DFT results

We ran r2SCAN on S replacing Te in a sheet of Zr₃Se₄Te₂ (10% S-doped) and found that its ionization potential is 5.4 eV.
We ran HSEsol on the Hg₃STe₂(0 1 0) surface (Imm2) (thickness t = 6.7 Å) and found that its calculated smallest direct gap is 1.468 eV.
Experimentally, undoped ZnO (P63mc) has a band gap of 3.37 eV (powder, 10 K, photoluminescence). We ran HSE06 on Hf replacing Zn in ZnO (1 in every 18 substituted) and found that its calculated widest gap near the Fermi level is 2.126 eV and its calculated gap between filled and empty levels is 0.000 eV.
When Ag substituting for Mg in MgZr3Ti2 (P4/mmm) (1 in 4) is calculated with PBEsol, the density of states within about 0.4 eV of the Fermi level is 1.136 states/eV per atom.
When W replacing Mo (site 1 of 2) in α-NiMoO₄ (25% W-doped) is calculated with vdW-DF, the net spin moment of the cell is 8 μB and the largest spin moment on one atom is 1.577 μB.
When a neutral C vacancy (site 3 of 4) in Ta2TiC3 (P-3m1) (48-atom cell, from the pure elements) is calculated with PET-OMAD-S (machine-learned potential), the formation energy is 1.0 eV.
We ran rev-vdW-DF2 on the Au₅Zn₂Al₂(0 0 1) surface (C2/m) (thickness t = 10.4 Å) and found that its density of states within about 0.2 eV of the Fermi level is 0.256 states/eV per atom.
When Ba2NiTe4O10Cl2 (P-1) is calculated with r²SCAN+rVV10, the largest spin moment on one atom is 1.641 μB.